Calculated properties

VRh in P4/mmm, no. 123 by MACE-MPA-0 (machine-learned potential) -> volume 13.7 Å³/atom; vs observed: volume 13.58 Å³/atom (diffraction)
YRh2Pt in C2/m, no. 12 by SG4 -> density of states within about 0.4 eV of the Fermi level 0.714 states/eV per atom
SrCaPdGa in Amm2, no. 38 by HSEsol -> density of states within about 0.2 eV of the Fermi level 0.473 states/eV per atom, mean Fermi velocity 5.945 10⁵ m/s
YAu6Al in C2/m, no. 12, neutral Y monovacancy, periodic cell with 32 atoms by GGA-PBEsol -> mean outward shift of the defect site's first shell of neighbours -0.209 Å, largest shift of a host atom 0.969 Å
BaAu3TlIn2 in Pm, no. 6 by r²SCAN -> mean distance from In to its 7 nearest neighbours 2.986 Å, mean distance from Tl to its 7 nearest neighbours 3.061 Å
Ti3CN2 in Cmcm, no. 63 by rVV10 -> density of states within about 0.4 eV of the Fermi level 0.365 states/eV per atom
Fe3Ni3Pt8In2 in Fmm2, no. 42 by HSE06 (remark: doubtful: it includes the strain energy of another functional's geometry) -> energy of formation -0.52 eV/atom
fergusonite lanthanum niobate in C2/c, no. 15, Na-on-La substitution, 1 out of 4 by GGA-PBEsol -> net spin moment of the cell 1.989 μB, largest spin moment on one atom 0.224 μB
Ba4CaTa3O12 in Im-3m by GGA-PBEsol -> bulk modulus 155 GPa
rhombohedral cadmium metastannate, N-on-O substitution, 1 out of 24 by r²SCAN -> net spin moment of the cell 1 μB, largest spin moment on one atom 0.722 μB
Pt3In in C2/m, no. 12, Pb-on-In substitution, 1 out of 8 by r2SCAN+rVV10+SOC -> density of states within about 0.4 eV of the Fermi level 0.573 states/eV per atom
Zn3S2Se in P21, no. 4, B-on-Zn substitution (site 2 of 3), 1 out of 12 by HSE06 (remark: doubtful) -> net spin moment of the cell 0.000 μB, largest spin moment on one atom 0.000 μB
Ti2CO in P4/mmm, no. 123 by GGA-PBEsol -> transverse speed of sound in a polycrystal 5.709 km/s, elastic Debye temperature 884.1 K
ordered Ga0.4Al0.6N (110) surface in I4/mmm, no. 139, 8.2 Å thick film by GGA-PBEsol -> electron affinity 3.01 eV
Au6Ag2Ge in Cmmm, no. 65 by HSE06 (remark: doubtful: the cell's symmetry or starting geometry may have kept it from a lower structure) -> density of states within about 0.4 eV of the Fermi level 0.288 states/eV per atom
InGaS2Se in Cmc21, no. 36, 2D sheet, 1-layer by rVV10 -> electron affinity 4.96 eV
Cr7Ge in Im-3m, no. 229, dopants far apart by r2SCAN+SOC (remark: doubtful: the run may have ended in a false, metastable or unconverged electronic or spin state) -> density of states within about 0.4 eV of the Fermi level 0.989 states/eV per atom, net spin moment of the cell 2.147 μB, largest spin moment on one atom 0.435 μB, largest orbital moment on one atom, in size 0.002 μB
ordered Zr0.5Ti0.5GeO4 in P2, no. 3, Al-on-Ge substitution (site 1 of 2), 1 out of 4 by PET-OMat-S (machine-learned potential) -> substitution energy -1.89 eV
SrPt4As6 in C2/c, no. 15, Si-on-As substitution (site 2 of 3), 1 out of 24 by r²SCAN -> substitution energy 0.62 eV
Au5Cu6Zn (001) surface in Immm, no. 71, 17.7 Å thick film by r2SCAN+D4 -> calculated band gap 0.00 eV
ordered In0.5Al0.5P0.25Sb0.75 in Pm, no. 6, Sn-on-Sb substitution (site 1 of 3), 1 out of 12 by AM05 (remark: doubtful: it includes the strain energy of another functional's geometry) -> substitution energy 0.71 eV
antimony trioxide (Sb2O3) in P21/c, no. 14 by GGA-PBEsol -> volume 16.1 Å³/atom; vs observed: Sb2O3 (Fd-3m): volume 17.10 Å³/atom (diffraction)
germanium selenide (GeSe) in R-3m, no. 166, 2D sheet, 1-layer by r2SCAN+rVV10 -> cleavage energy 0.49 J/m2
MgBrAt in C2/m by PET-MAD-S 1.6+D3(BJ) (machine-learned potential) -> shear modulus (Hill average) 9.89 GPa, Young's modulus (Hill average) 24.70 GPa, Poisson's ratio (Hill average) 0.249